According to PET-OMAD-S (machine-learned potential), a two-dimensional (2D) nanosheet of zirconium disulfide has a mean in-plane Young's modulus of the sheet of 67.87 N/m.
At the GGA-PBE level, ZnAu [P6$_3$/mmc] (using the AuSn cell parameters) shows a density of states within about 0.2 eV of the Fermi level of 0.249 states/eV per atom.
At the GGA-PBEsol level, Sn$_4$Ni$_3$Co$_3$TeS$_3$ [Cm] (-2.4% axial strain along [010] at fixed cross-section) shows a mean distance to the nearest neighbour of 2.306 Å, a shortest distance from Sn to its first shell of neighbours of 2.618 Å and a longest distance from Sn to its first shell of neighbours of 3.277 Å.
According to r²SCAN, LaAsTe [Pnma] (+1.2% biaxial strain in the (001) plane) has a lattice constant a of 8.029 Å, a lattice constant b of 4.249 Å, a lattice constant c of 10.31 Å, a density of 6.446 g/cm³, a mean distance to the nearest neighbour of 3.022 Å and a shortest distance from La to its first shell of neighbours of 3.147 Å. Experiment gives LaAsTe (Pnma) a = 7.835, b = 4.172, c = 10.299 Å (153 K, diffraction, on the paper's own axes).
At the r2SCAN+rVV10 level, rhombohedral boron nitride (remark: doubtful) shows a lattice constant c of 9.758 Å. In the lab, it shows a = 2.504, c = 10.01 Å (rhombohedral, hexagonal axes).
According to GGA-PBE, CaSc2HfO6 [R32] has a volume of 13 Å³/atom.
At the vdW-DF level, SnTiS$_2$Se$_2$ [C2/m] (uniaxial strain ε = +3% along [010]) shows a volume of 26 Å³/atom.
According to GGA-PBE, YCo3B2 [P6/mmm] (+1% biaxial strain in the (0001) plane) has a volume of 11 Å³/atom. When unstrained YCo3B2 (P6/mmm) is measured, the volume is 11.11 Å³/atom (diffraction).
At the GGA-PBE level, CrLaGe$_3$ [P6$_3$/mmc] shows a volume of 19 Å³/atom. Experimentally, it has a volume of 19.20 Å³/atom (295 K, diffraction).
According to PET-MAD-S 1.6 (machine-learned potential), WP2 [Cmc21] (+1% uniaxial strain along [010]) has an energy relative to the unstrained cell of 1.506 meV/atom and a uniaxial stress, positive in tension of 3.303 GPa.
According to MACE-MPA-0 (machine-learned potential), ordered In$_{0.5}$Ga$_{0.5}$S$_{0.5}$Te$_{0.5}$ [Pm] (+0.8% (001) biaxial strain) has a volume of 31 Å³/atom.
According to GGA-PBEsol, ordered Sc$_{0.75}$In$_{0.25}$N [C2/m] has a volume of 12 Å³/atom.
According to GGA-PBE, Mn$_2$PtCu [F$\bar{4}$3m] (remark: not the ground state; doubtful) has a density of states within about 0.2 eV of the Fermi level of 0.563 states/eV per atom and a spin polarisation near the Fermi level of 36.24 %.
According to GGA-PBE, W$_4$CS [I$\bar{4}$m2] has a formation energy of 0.5 eV/atom.
According to SevenNet-0 (machine-learned potential), ordered K$_{0.8}$Li$_{0.2}$F [R$\bar{3}$m] has an elastic constant C11 of 24.24 GPa, an elastic constant C12 of 45.97 GPa, an elastic constant C13 of 22.15 GPa, an elastic constant C33 of 60.02 GPa and an elastic constant C44 of 18.03 GPa.
At the DFT-LDA level, In$_3$PSb$_2$ [Imm2] shows a shear modulus (Hill average) of 25.52 GPa, a Young's modulus (Hill average) of 65.95 GPa, a Poisson's ratio (Hill average) of 0.292, a Vickers hardness (empirical estimate) of 3.854 GPa, a longitudinal speed of sound in a polycrystal of 3.935 km/s and a transverse speed of sound in a polycrystal of 2.132 km/s.
At the PET-OMat-S (machine-learned potential) level, PbMgSSe [P4/mmm] shows a shear modulus (Hill average) of 31.26 GPa, a Young's modulus (Hill average) of 78.55 GPa, an elastic constant C11 of 88.52 GPa, an elastic constant C12 of 49.79 GPa, an elastic constant C13 of 18.55 GPa and an elastic constant C33 of 133.7 GPa.
According to r²SCAN, Sn2Ge3 [Cm] has a formation energy of 0.0 eV/atom.
According to PET-MAD-S 1.6 (machine-learned potential), HgPbSSe [Pmm2] has a formation energy of -0.4 eV/atom.
At the GGA-PBEsol level, Zn2SeTe [P3m1] shows a calculated smallest direct gap of 0.359 eV. In the lab, ZnSe0.5Te0.5 (alloy, F-43m) shows a band gap of 2.3 eV.
At the MACE-MPA-0 (machine-learned potential) level, Co$_6$WNb [P$\bar{6}$m2] shows a volume of 12 Å³/atom.
According to GGA-PBEsol, AlVC2 [P3m1] (-1% uniaxial strain along [0001]) (remark: doubtful: the average over energy may be far from the value at the Fermi level itself, and can even change the other way) has a density of states within about 0.4 eV of the Fermi level of 0.362 states/eV per atom and a spin polarisation near the Fermi level of 10.88 %.
According to GGA-PBEsol, 3C-SiC [F-43m] (at 2 GPa) has a calculated band gap of 1.2 eV. As measured, SiC (β, sphalerite, F-43m) at ambient pressure has a band gap of 2.3 eV (298 K).
According to GGA-PBE, CTi$_3$O$_8$ [P3m1] (remark: without LO-TO splitting) has a highest zone-center phonon frequency of 1113 cm-1.